First-principles data

purple plague (AuAl2) (+1% [111] uniaxial strain) was studied in LAK, where its near-Fermi-level density of states (DOS, window half-width ≈ 0.2 eV) equals 0.294 states/eV per atom, its average Fermi velocity equals 11.26 10⁵ m/s, its strain energy equals 0.847 meV per atom and its uniaxial stress σ (positive in tension) equals 1.494 GPa.
Within LDA, a sheet of CrCl3 (+2% biaxial strain in its plane) is found to have an electron affinity (EA) of 4.94 eV.
orthorhombic ordered Ga0.75Al0.25As in #38 was studied in r²SCAN, where its lowest q = 0 optical phonon frequency ν_opt (minus sign if imaginary) equals 63.07 1/cm.
Within rigid-ion Morse (force field), melilite-type Ba2CoSi2O7 is found to have an average volume per atom of 15.7 Å³ per atom. Experiment gives it a volume of 14.85 Å³/atom (293 K, diffraction).
Within PBE+D3(BJ), rhombohedral PbCdI4 in #166 is found to have a B0 of 15 GPa.
orthorhombic GaB3N2As2 in #25 was studied in LDA, where its average volume per atom equals 13.2 Å³ per atom.
Within PBE, hexagonal ZrMoN2 in #187 is found to have a near-Fermi-level density of states (DOS, window half-width ≈ 0.2 eV) of 0.514 states/eV per atom and an average Fermi velocity of 2.617 10⁵ m/s.
CdFeO2 in P4/mmm was studied in PBEsol, where its unit-cell edge length a equals 3.845 Å, its crystal density equals 7.264 g/cc, its avg. NN distance rNN equals 2.059 Å, its smallest first-neighbour distance of iron equals 1.923 Å and its distance from iron to the furthest atom in its first coordination sphere equals 1.923 Å.
cubic ordered PbS0.5Se0.5 in #227 was studied in PBEsol, where its formation energy from the elements equals -0.55 eV/atom.
Within PBEsol, 1T-PdSe2 (3 GPa) is found to have a near-Fermi-level density of states (DOS, window half-width ≈ 0.2 eV) of 0.428 states/eV per atom.
Within PBE, Heusler MnRu2Si is found to have a near-Fermi-level density of states (DOS, window half-width ≈ 0.2 eV) of 0.575 states/eV per atom, an average Fermi velocity of 2.977 10⁵ m/s, a spin polarization near EF of 95.68 % and a maximum local spin moment of 2.835 Bohr magnetons.
Within r2SCAN+D3(BJ), Zn2PCl in P-6m2 is found to have a formation energy from the elements of -0.40 eV/atom.
Within PW91, tetragonal Pb3ZrTi2O9 in #99 (+0.5% [001] uniaxial strain) is found to have a hole conductivity effective mass (directional harmonic mean) of 0.493 m_0.
tetragonal La2TiGaO6 in #123 (20 GPa) was studied in HSE06, where its theoretical band-gap energy equals 0.00 eV.
Within CHGNet 0.3.0 (machine-learned potential), triclinic Cu2ZnSnSTe3 in #1 (-2.4% [001] uniaxial strain) is found to have an average volume per atom of 27.0 Å³ per atom.
Within AM05, tetragonal BaMn2As2 in #139 (FM) is found to have a theoretical band-gap energy of 0.00 eV. Measurements on BaMn2As2 (I4/mmm) find a band gap of 0.86 eV (single crystal, infrared transmission).
cubic CuAl2 in #225 (fixed PtAl2 cell) was studied in PBEsol (remark: without LO-TO splitting), where its ω_max(Γ) equals 242 1/cm.
Within PBE, hexagonal Fe2CoPd in #187 is found to have a formation energy from the elements of 0.10 eV/atom.
tetragonal ordered AlAs0.25Sb0.75 in #121 was studied in PBEsol, where its B0 equals 58 GPa.
rhombohedral ScInO3 in #161 (biaxially strained by +2% in the (0001) plane, cell otherwise fixed) was studied in PBEsol, where its avg. NN distance rNN equals 2.103 Å, its smallest first-neighbour distance of oxygen equals 2.089 Å and its distance from oxygen to the furthest atom in its first coordination sphere equals 2.296 Å.
Al4SbAs3 in P-43m (+2.25% biaxial strain in the (001) plane) was studied in PBEsol, where its average volume per atom equals 24.9 Å³ per atom.
HfTi7Si8 in Fmmm (+2% biaxial strain in the (100) plane) was studied in r²SCAN, where its unit-cell edge length a equals 7.229 Å, its b-axis lattice constant equals 8.691 Å, its lattice parameter c equals 15.44 Å, its crystal density equals 5.054 g/cc, its avg. NN distance rNN equals 2.627 Å and its smallest first-neighbour distance of titanium equals 2.593 Å.
Within PBE, orthorhombic Ga2Al2P3As in #38 (+2.4% axial strain along [010] at fixed cross-section) is found to have a theoretical direct band gap of 1.339 eV.
Within PBE, VMoN2 in P-6m2 (+1.5% uniaxial strain along [11-20]) is found to have an average volume per atom of 9.5 Å³ per atom.
Within PBE, orthorhombic ordered Ge0.5Si0.5O2 in #65 (under biaxial strain of -0.5% in the (100) plane) is found to have a distance from oxygen to the furthest atom in its first coordination sphere of 1.944 Å and an out-of-plane strain normal to (100) of 0.178 %.
Within r²SCAN, orthorhombic CdSn5S6 in #35 is found to have an effective mass of electrons of 0.24 m_0.
cubic TaC was studied in CHGNet 0.3.0 (machine-learned potential) (remark: without LO-TO splitting), where its ω_max(Γ) equals 235 1/cm.
Within PET-OMAD-S (machine-learned potential), pyrite-type PtSb2 in #205 is found to have a formation energy from the elements of -0.49 eV/atom. In the lab, it shows a formation enthalpy of -159.6 kJ/mol (powder, high-temperature direct synthesis calorimetry).
Within PET-MAD-S 1.6+D3(BJ) (machine-learned potential), rhombohedral PbSnPAs in #160 (fixed PbSnPSb cell) is found to have a lowest q = 0 optical phonon frequency ν_opt (minus sign if imaginary) of 37.19 1/cm.
Within LDA, Cu3Zn2S5 in I4/mmm is found to have a formation energy from the elements of -0.40 eV/atom.
Within PET-OMat-S (machine-learned potential), W3Mo4 in R3m (remark: without LO-TO splitting) is found to have an ω_max(Γ) of 215 1/cm.
cubic GaP (3 GPa) was studied in LDA, where its average volume per atom equals 18.9 Å³ per atom. In experiments on GaP (F-43m) at ambient pressure, the volume is 20.24 Å³/atom (diffraction).